ScRuCoIn [F-43m, #216] | HSE06 | electronic DOS in a window of about ±0.2 eV centered on the Fermi energy: 0.509 states/eV per atom | mean Fermi velocity ⟨vF⟩: 5.118 10⁵ m/s | Voigt–Reuss–Hill shear modulus: 77.65 GPa | VRH Young's modulus: 200.0 GPa | C11: 251.1 GPa | C12: 110.2 GPa
Cs2Li4Br5Cl [I-42m, #121], +3.6% shear, axes [100] and [001] | PBEsol | static dielectric constant ε0: 6.1
Co2FeAl [Fm-3m, #225], (001)-plane biaxial strain: -1% | SevenNet-0 (machine-learned potential) (remark: without LO-TO splitting) | highest phonon wavenumber at q = 0 (without LO–TO splitting): 318 cm⁻¹
SrCrF6 [R-3m, #166] | r2SCAN | a: 7.106 Å | c: 6.834 Å | density ρ: 4.227 g/cm³ | average nearest-neighbor distance: 1.925 Å [measured: a = 7.109, c = 6.863 Å]